Computed values

- MgTiN2 (R-3m): r2SCAN+D3(BJ) volume per atom 9.6 Å^3/atom
- SrCaZr2O6 (I-42m): TM volume per atom 13.6 Å^3/atom
- Nb₅Fe (C2/m): GGA-PBEsol volume per atom 16.3 Å^3/atom
- In₂BiO₂ (Fmmm): r²SCAN volume per atom 19.1 Å^3/atom
- Ba3SrSnS5 (Cm): r²SCAN volume per atom 30.7 Å^3/atom
- SiGe (P6̄m2): SevenNet-l3i5 (machine-learned potential) volume per atom 22.0 Å^3/atom
- InAl2As2Sb (Cm): PET-OMAD-S (machine-learned potential) volume per atom 26.5 Å^3/atom
- Zn3SSeTe (Imm2): r²SCAN volume per atom 23.5 Å^3/atom
- Pb₂MgCdSn₂Se₆ (C2): HSE volume per atom 26.3 Å^3/atom
- NaTaO₃ (R3c): SCAN volume per atom 11.8 Å^3/atom; vs experiment: NaTaO3 (Pnma): volume = 12.54 Å³/atom (diffraction)
- Sr₂CuFeO₃S (P4/nmm): GGA-PBEsol volume per atom 14.3 Å^3/atom
- AgAlS₂ (P3m1): optB86b-vdW volume per atom 18.3 Å^3/atom; vs experiment: volume = 18.14 Å³/atom (diffraction)
- Mg₄AlSn (P4/mmm): PET-MAD-S 1.6 (machine-learned potential) volume per atom 25.1 Å^3/atom
- Ag₆SnSO₈ (I4₁/amd): MACE-MPA-0 (machine-learned potential) volume per atom 15.3 Å^3/atom
- Au₈Ga₂Sb (C2/m): PET-OMAD-S (machine-learned potential) volume per atom 17.6 Å^3/atom
- YCu₂Zn (Pnma): MACE-MPA-0 (machine-learned potential) volume per atom 17.2 Å^3/atom
- VAu₃ (P6₃/mmc): GGA-PBEsol (remark: not the ground state) volume per atom 16.4 Å^3/atom
- Fe₂PdMn₆ (C2/m): r²SCAN (remark: not the ground state; doubtful) volume per atom 13.8 Å^3/atom
- Al₄PAsBiSb (Pm): PET-OMAD-S (machine-learned potential) volume per atom 25.7 Å^3/atom
- NbPtS₃Te (Pm): HSE06+D3(BJ) volume per atom 19.0 Å^3/atom
- CsLaTe2 (C2/m): HSE volume per atom 43.6 Å^3/atom
- B₈As₃P₅ (Cm): PET-MAD-S 1.6 (machine-learned potential) volume per atom 12.4 Å^3/atom
- La₃SeO₃ (R3̄): HSE volume per atom 21.7 Å^3/atom
- AgGeSiP₃ (P1): HISS volume per atom 19.8 Å^3/atom
- InTeS₂ (R3̄m): GGA-PBEsol volume per atom 24.9 Å^3/atom
- La₃RuIn (P6₃/mmc): r2SCAN+rVV10 volume per atom 29.5 Å^3/atom
- CsAgCl₂ (P4/nmm): HSE volume per atom 32.6 Å^3/atom; vs experiment: CsAgCl2 (Cmcm): volume = 29.84 Å³/atom (diffraction)
- NbTa₄Mo₄ (Imm2): HSE volume per atom 16.7 Å^3/atom
- KLi₂As (Pmmn): HSE volume per atom 23.2 Å^3/atom
- LuNiPb (P6̄2m): r²SCAN volume per atom 19.8 Å^3/atom
- TaRhNi₄ (F4̄3m): r²SCAN volume per atom 11.9 Å^3/atom
- FrLiAg₂S₂ (C2/m): r²SCAN volume per atom 32.4 Å^3/atom